{"formula": "HgZnS2", "sg": "P3m1", "case": "(11-20) surface, 3.9 Å film", "xc": "PBEsol", "EA [eV]": 3.86}
{"formula": "TaSn2S3Se3", "sg": "Cm, no. 8", "xc": "PBE+D3(BJ)", "atomic volume [Å3/atom]": 23.3}
{"formula": "CuTlSe2 (110)", "sg": "I-42d, no. 122", "case": "6.2 Å slab", "xc": "HSEsol", "EA [eV]": 4.68}
{"formula": "LaAgCoGe2 (100)", "sg": "I-4m2, no. 119", "case": "4.2 Å slab", "xc": "PBEsol", "E_surf [J/m^2]": 1.17}
{"formula": "Cr2O2BrCl", "case": "nanosheet", "xc": "PBEsol", "computed band gap [eV]": 0.56}
{"formula": "wurtzite aluminium arsenide (10-10)", "sg": "P63mc, no. 186", "case": "7.0 Å slab", "xc": "rSCAN", "computed band gap [eV]": 1.93, "experimental value": "bulk AlAs (F-43m): band gap 2.16 eV"}
{"formula": "lithium bisulfide", "sg": "Pmc21, no. 26", "xc": "r2SCAN", "remark": "doubtful", "unit cell dimension a [Å]": 6.088, "experimental value": "a = 6.149, b = 3.938, c = 7.834 Å (diffraction, on the paper's own axes)"}
{"formula": "lead monoselenide", "case": "(001)-oriented film, approximately 9 Å thick, with Mg on the outermost Pb sites", "xc": "PBEsol", "mean distance to the closest neighbouring atom [Å]": 2.837, "thickness t measured between outermost atomic centres [Å]": 6.029, "distance from a substituent to the closest unsubstituted atom of the slab [Å]": 2.660}
{"formula": "B2 CoTi (110)", "case": "8.4 Å slab", "xc": "PBE", "mean distance to the closest neighbouring atom [Å]": 2.482, "extent of the slab's atomic coordinates along the surface normal [Å]": 6.409, "shortest interatomic contact [Å]": 2.378}
{"formula": "NiTeSe (11-20)", "sg": "P3m1, no. 156", "case": "3.7 Å slab", "xc": "PBE", "ionization potential [eV]": 4.31}
{"formula": "HfCo", "case": "(110)-oriented film, approximately 9 Å thick, with Fe on the outermost Hf sites", "xc": "PBE", "density of states within about 0.2 eV of the Fermi energy [states/eV per atom]": 0.846, "spin polarization near EF [%]": -33.57, "largest on-site spin moment [Bohr magnetons]": 2.939}
{"formula": "MgCd2ZnS4 (11-20)", "sg": "P3m1, no. 156", "case": "10.0 Å slab", "xc": "PBE", "EA [eV]": 3.85}